monoclinic SnAg2SbTe4 (space group P2/m, #10) / PBEsol / cell volume per atom: 27 Å³/atom
BaPbSn2O6 (space group Pmm2), -1.5% biaxial strain in the (010) plane / SevenNet-l3i5 (machine-learned potential) / cell volume per atom: 14 Å³/atom
monoclinic yttrium gallium aluminum nitride Y2GaAlN4 (space group C2/m, #12), +0.5% [010] uniaxial strain / r²SCAN / cell volume per atom: 12 Å³/atom
rhombohedral indium lead zinc chloride In2PbZnCl6 (space group R-3, #148) / PBEsol / cell volume per atom: 27 Å³/atom
monoclinic hafnium titanium nitride HfTi2N3 (space group C2/m, #12), ε_biax = +0.5% in the (010) plane / r²SCAN / cell volume per atom: 10 Å³/atom
EuRh2 (space group Fd-3m) / PBEsol / cell volume per atom: 18 Å³/atom; vs experimental value: volume = 17.73 Å³/atom (diffraction)
tetragonal Ta-Nb compound Ta2Nb3 (space group I4/mmm, #139) / r2SCAN+SOC / cell volume per atom: 18 Å³/atom
trigonal BeNa2GeP2 (space group P3m1, #156) / N12 / cell volume per atom: 19 Å³/atom